Computed values

Calculations on rhombohedral Bi (R-3m) (at 4.5 GPa) with PW91 yield an average volume per atom of 33 A^3/atom. When Bi (R-3m) at ambient pressure is measured, the volume is 35.38 Å³/atom (diffraction). With DFT (PBEsol), we obtain for GaAl6N7 (R3m) ((0001) in-plane biaxial strain of -0.5%) an average volume per atom of 11 A^3/atom. Calculations on NaCsSe (P4/nmm) with PET-MAD-S 1.6 (machine-learned potential) yield an average volume per atom of 38 A^3/atom. In the lab, NaCsSe (P4/nmm) shows a volume of 33.56 Å³/atom (diffraction). Calculations on ordered Cd0.4Zn0.6S0.6Se0.4 (R3m) with DFT-LDA yield an average volume per atom of 22 A^3/atom. With DFT-LDA, we obtain for rhombohedral BaTiO3 (R3m) an average volume per atom of 12 A^3/atom. Measurements on it find a volume of 12.84 Å³/atom (diffraction). Calculations on ScAl4GaN6 (P3m1) with PET-OMAD-S (machine-learned potential) yield an average volume per atom of 11 A^3/atom. With r2SCAN+D3(BJ), we obtain for ordered Sn0.75Ge0.25SSe (P-3m1) an average volume per atom of 24 A^3/atom. With SevenNet-0 (machine-learned potential), we obtain for ordered Sn0.25Si0.75O2 (Fmm2) an average volume per atom of 20 A^3/atom. With PET-OMat-S (machine-learned potential), we obtain for thiospinel FeIn2S4 (+3.6% uniaxial deformation along [001]) an average volume per atom of 22 A^3/atom. With rigid-ion Morse (force field), we obtain for Sc2O3 (R-3c) an average volume per atom of 12 A^3/atom. Experimentally, Sc2O3 (Ia-3) has a volume of 11.92 Å³/atom (diffraction). Calculations on Sn4Ge3C (P-43m) with SCAN (remark: doubtful) yield an average volume per atom of 25 A^3/atom. With DFT (PBEsol), we obtain for Os (P63/mmc) (+2% biaxial strain in the (11-20) plane) an average volume per atom of 14 A^3/atom. Experiment gives unstrained Os (P63/mmc) a volume of 13.98 Å³/atom (diffraction).